Simulation summary

At the MACE-MPA-0 (machine-learned potential) level, NbMnGa (I4mm) (remark: without LO-TO splitting) shows a top optical phonon of 195 cm-1. According to vdW-DF2, 1T-titanium(IV) sulfide (#164) has an energy of formation of -1.48 eV/atom. When it is measured, the formation enthalpy is -426.9 kJ/mol (powder, combustion calorimetry). According to rVV10, C6H16B2Cl4N2 (#2) has a theoretical band gap of 5.71 eV. According to MACE-MPA-0 (machine-learned potential), In3GaGe4O14 (#166) has a lowest optical phonon at the zone centre (negative if imaginary) of -153.8 cm⁻¹. According to GGA-PBEsol, Bi2S2Se (#71) has a shear modulus (Hill average) of 12.59 GPa, a Young's modulus (Hill average) of 34.17 GPa, a Poisson's ratio (Hill average) of 0.356, a longitudinal speed of sound in a polycrystal of 2.988 km/s and a transverse speed of sound in a polycrystal of 1.411 km/s. At the B3PW91 level, K3ScH2F4 (C2/m) shows a theoretical smallest direct gap of 5.672 eV. According to TM, C26H12Se8 (P-1) has a hole mass (harmonic mean over directions) of 1.964 m_e. According to PBEsol+DMFT, Cr3Au5 (Cmmm) (at 6 GPa) (remark: not the ground state) has a largest lasting moment of a d shell in the paramagnet of 4.360 μB and a largest instantaneous moment of a d shell of 4.441 μB. At the SevenNet-0 (machine-learned potential) level, Sr2LaSnO (#123) shows a volume of 27.1 Å³/atom. According to vdW-DF2, C (carbon) (#12) (uniaxially strained by +1% along [100]) has a mean electron mass of 0.48 m_e. In experiments on unstrained C (diamond, Fd-3m), the electron mass is 0.386 m_e (single crystal, conductivity, time-resolved cyclotron resonance). At the mBEEF level, SiBr4 (tetrabromosilane) (#15) shows a mean electron mass of 0.85 m_e. At the TPSS level, RuAgCo (Pmm2) shows a net moment of 0.67 μB/atom. According to HSE06 hybrid DFT, ReTe2Cl12 (P-1) (+1.2% uniaxial strain along [001]) has a largest spin moment on one atom of 2.551 μB. At the r2SCAN meta-GGA level, MgTi2O4 (#227) shows a volume of 10.9 Å³/atom. At the DFT-LDA level, Hf2Sn (#139) (biaxial ε_∥ = -1.5%, (001) plane) (remark: doubtful: the average over energy may be far from the value at the Fermi level itself, and can even change the other way) shows a density of states within about 0.2 eV of the Fermi level of 0.518 states/eV per atom. According to HSE06 hybrid DFT, BaSrCaLaTe4 (#10) has an energy of formation of -1.87 eV/atom. According to GGA-PBEsol, NiSc2S4 (#227) (remark: not the ground state) has a volume of 19.1 Å³/atom. At the r2SCAN+rVV10 level, ZrTaI6 (#162) (remark: doubtful: a missing or small moment may come from starting with too little spin, or none) shows a density of states within about 0.2 eV of the Fermi level of 0.801 states/eV per atom. At the GGA-PBEsol level, CsLaCdSe3 (#63) shows a mean electron mass of 0.25 m_e. At the GLLB-SC level, BaNa2GeSSe3 (#8) shows a theoretical band gap of 3.33 eV. According to r2SCAN meta-GGA, Y3Au2Cu3 (#189) has an energy of formation of -0.48 eV/atom. According to GGA-PBEsol, CoReO4 (#65) has a density of states within about 0.2 eV of the Fermi level of 0.394 states/eV per atom. At the r2SCAN meta-GGA level, SnGe4Se3Te2 (#107) (biaxial ε_∥ = +2%, (110) plane) shows a theoretical band gap of 0.42 eV. According to GGA-PBEsol, BaZnO2 (barium zincate) (#152) (biaxial ε_∥ = -0.8%, (10-10) plane) has an energy relative to the unstrained cell of 0.920 meV/atom and a mean in-plane stress, positive in tension of -1.002 GPa. At the r2SCAN meta-GGA level, Sr4AgCu3 (Pmm2) shows a longest distance from Cu to its first shell of neighbours of 2.676 Å. According to PET-OMat-S (machine-learned potential), UBC (uranium borocarbide) (#63) has a volume of 11.8 Å³/atom. According to CHGNet 0.3.0+D3(BJ) (machine-learned potential), Sc3In3WO12 (R3) has an elastic constant C44 of 61.92 GPa, a Poisson's ratio (Hill average) of 0.344, a longitudinal speed of sound in a polycrystal of 5.857 km/s, a transverse speed of sound in a polycrystal of 2.859 km/s and an elastic Debye temperature of 417.5 K. At the SCAN+rVV10 level, FePt4Zn (#123) shows a net moment of 0.64 μB/atom. According to mTASK, CuAl8 (#139) ((001) in-plane biaxial strain of +2%, no out-of-plane cell relaxation) has a density of states within about 0.2 eV of the Fermi level of 0.282 states/eV per atom. At the r2SCAN meta-GGA level, V2CS (#194) shows a volume of 11.2 Å³/atom. At the HSE06 hybrid DFT level, HfV2Se6 (C2/m) (on the lattice of HfPt2Se6) shows a net moment of 0.24 μB/atom. At the r2SCAN meta-GGA level, HfCrN (#129) (uniaxially strained by +1% along [001]) shows a density of states within about 0.2 eV of the Fermi level of 0.471 states/eV per atom, an energy relative to the unstrained cell of 1.132 meV/atom and a uniaxial stress, positive in tension of 3.562 GPa.